First-principles data

crystal	symmetry	case	method	volume [Å³ per atom]	lab value
SrCaSSe	R3m, #160	-	PBEsol	25.9	-
InAl5As3P3	P3m1	-2% biaxial strain in the (0001) plane	r²SCAN	21.9	-
B5PAsSb3	R3m, #160	-	SevenNet-0 (machine-learned potential)	16.3	-
Mg2ScPd3	P4/mmm	+1.5% uniaxial strain along [110]	HSE06	16.8	-
intermetallic LiCuZn2	Immm, #71	-	PET-OMat-S (machine-learned potential)	13.2	-
cadmium zinc sulfide CdZn2S3	P3m1, #156	-	LDA	20.2	-
intermetallic Al3Zn2Sn	P4/mmm, #123	-	r²SCAN	17.5	-
3R-MoS2	R3m	-	r²SCAN+D3(BJ)	17.8	volume = 17.61 Å³/atom (diffraction)
BeCdSnSiP4	I-4	-	PBEsol	20.4	-
LaFe2Al	R-3m	-	PBEsol	18.6	-
GeSiCSn	P3m1, #156	external pressure of 10 GPa	r²SCAN	17.0	-
Hg2Zn2Se3Te	C2	-	r²SCAN	27.3	-
Zn6Se5O	Pm, #6	-	r²SCAN50+SOC	20.5	-
CsRbKNaS2	Pmm2	-	LDA	29.6	-
intermetallic Y2Ir2Cu	Immm, #71	-	PET-OMat-S (machine-learned potential)	19.8	-
intermetallic NbIrCuAl	F-43m, #216	-	HISS	14.4	-
intermetallic MgHfPd2	Fm-3m, #225	+3% equibiaxial strain in (111)	PET-OMat-S (machine-learned potential)	17.9	-
barium hafnium tantalum oxide Ba2HfTaO6	Fm-3m, #225	-	HSE06	14.1	-
Cu2TeI6	R-3	-	PET-OMat-S+D3(BJ) (machine-learned potential)	33.8	-
Ag3TaSe2Te2	Cmm2, #35	-	PET-MAD-S 1.6 (machine-learned potential)	32.0	-
lithium lanthanum telluride LiLaTe2	R-3m, #166	-	r²SCAN-L	31.7	-
Cd3ZnS3Te	P3m1	+3% biaxial strain in the (0001) plane	PET-OMat-S (machine-learned potential)	27.9	-
In3AlGa2P5Bi	Cm, #8	-	r²SCAN	24.7	-
MgSnF6	R-3	-	r²SCAN	13.4	-
tantalum niobium tungsten phosphide TaNb2WP4	Pmm2, #25	-	r²SCAN	15.5	-
IrB (iridium monoboride)	Pnma, #62	-	LDA	10.9	-
iridium silicide Ir3Si	I4/mcm, #140	-	r²SCAN	13.7	-
TiRu2Al3	P4/mmm	-	PET-OMat-S (machine-learned potential)	14.6	-
intermetallic Cu2Co2PtMn	P4/mmm, #123	-	r²SCAN	12.6	-
Zr2SSeTe2	P3m1, #156	-1% uniaxial strain parallel to [11-20]	HSE06+D3(BJ)	25.2	-
intermetallic Sc2ZrTiAu8	I4/mmm, #139	-	PET-OMat-S (machine-learned potential)	18.4	-
Sc3SeP2	Immm, #71	-	HISS+SOC	19.0	-